DFT results

Calculations on orthorhombic NiCu₃Zn₂Se₈ [Imm2] with r²SCAN yield a volume of 20 Å³/atom.
Calculations on monoclinic InSbNb₂O₈ [C2] with WC yield an electron effective mass of 0.93 m_e.
With PBEsol, we obtain for orthorhombic In₂NiDy [Cmcm] a lattice constant a of 4.286 Å, a lattice constant b of 10.20 Å, a lattice constant c of 7.414 Å, a density of 9.235 g/cm³, a mean distance to the nearest neighbour of 2.706 Å and a shortest distance between two atoms of 2.644 Å.
Calculations on neutral V_S (next to 2 Mo and 1 Zr) in orthorhombic ordered ZrW₀.₅Mo₀.₅S₄ [Pmm2] (24-atom cell, from the pure elements) with LDA (remark: doubtful: it includes the strain energy of another functional's geometry) yield a formation energy of 2.6 eV.
Calculations on a (101̄0) surface slab of ZnAgHf (about 13 Å thick (on the ordered crystal's own axes), with Cu for the outermost Ag) with PBEsol yield a density of states within about 0.2 eV of the Fermi level of 0.792 states/eV per atom.
With r²SCAN, we obtain for hexagonal AlPt₅ [P6̄2m] a density of states within about 0.4 eV of the Fermi level of 0.909 states/eV per atom.
Calculations on a neutral Se vacancy (next to 2 Cr and 1 Hf) in Cr3GaHfSe8 [R3m] (26-atom cell) with PBEsol+DMFT yield a largest lasting moment of a d shell in the paramagnet of 4.038 μB and a largest instantaneous moment of a d shell of 4.144 μB.
With PBEsol, we obtain for monoclinic ordered InTa₀.₇₅Nb₀.₂₅O₄ [C2] a formation energy of -2.4 eV/atom.
With HISS, we obtain for cubic Zn₇V [Fm3̄m] (remark: doubtful: a missing or small moment may come from starting with too little spin, or none) a density of states within about 0.4 eV of the Fermi level of 0.195 states/eV per atom.
With HISS, we obtain for a (110)-oriented surface of tetragonal Ag₂Pt₃ [I4/mmm] (5.9 Å film) a density of states within about 0.2 eV of the Fermi level of 0.510 states/eV per atom.
Calculations on tetragonal CuPt₃Sc₂Si₄ [P4̄m2] with r²SCAN yield a density of states within about 0.4 eV of the Fermi level of 0.425 states/eV per atom.
Calculations on Zn_Ni in cubic InCuNi₄ [F4̄3m] (1 in 16) with vdW-DF (remark: not the ground state; doubtful: it includes the strain energy of another functional's geometry) yield a substitution energy of -0.4 eV.
With MS0, we obtain for RbCrSe2 [R-3m] a largest spin moment on one atom of 3.061 μB.
Measurements on bulk TaYO4 (C2/c) find a band gap of 5.0 eV (transmittance). With HSE06, we obtain for a (110)-oriented surface of tetragonal TaYO₄ [I4₁md] (7.3 Å film) a calculated smallest direct gap of 5.280 eV.
With HISS, we obtain for orthorhombic PtCo₅Mn₆ [Immm] a calculated band gap of 0.0 eV.
When Ca3N2 (Ia-3) is measured, the formation enthalpy is -431 kJ/mol (single crystal, 298 K). Calculations on trigonal Ca₃N₂ [P3̄m1] with MS2 (remark: doubtful: it includes the strain energy of another functional's geometry) yield a formation energy of -0.7 eV/atom.
With r²SCAN, we obtain for Y3Pt2Ni [P21/m] a density of states within about 0.4 eV of the Fermi level of 0.620 states/eV per atom.
With LDA, we obtain for cubic SnNiRhHf [F4̄3m] (remark: doubtful: it includes the strain energy of another functional's geometry) a formation energy of -0.6 eV/atom.
As measured, AlCuSe2 (I-42d) has a band gap of 2.74 eV (single crystal, 77 K, photoreflectance A exciton). Calculations on chalcopyrite AlCuSe₂ [I4̄2d] with v2-sregTM yield a calculated widest gap near the Fermi level of 1.326 eV and a calculated gap between filled and empty levels of 1.326 eV.
With MS-B86bl, we obtain for tetragonal Fe₂TmSi₂ [I4/mmm] a calculated band gap of 0.0 eV.
With r²SCAN, we obtain for monoclinic SnAgAu₄ [C2/m] a shortest distance between two atoms of 2.928 Å.
Calculations on C_N (next to 6 Al) in trigonal Al₃Sc₂YN₆ [P3̄m1] (1 in 24) with PBEsol yield a substitution energy of 3.8 eV.
With r²SCAN, we obtain for neutral Oᵢ in orthorhombic ZrFe₂O₅ [Cmcm] (48-atom cell) a calculated widest gap near the Fermi level of 1.442 eV and a calculated gap between filled and empty levels of 1.442 eV.
Calculations on neutral V_Ag in rhombohedral Ag₃K₃Sb₂ [R3̄m] (32-atom cell) with r²SCAN yield a mean outward shift of the defect site's first shell of neighbours of 0.121 Å and a largest shift of a host atom of 0.184 Å.